First-principles data

Formula, Symmetry, Method, Result, expt.
Mg2CdS2Se, Cmc21, MS-PBEl, formation enthalpy -1.16 eV atom⁻¹, -
VInO4, I41/amd, hybrid DFT (HSE06), volume 12.2 Å^3/atom, VInO4 (Cmcm): volume 13.53 Å³/atom (diffraction)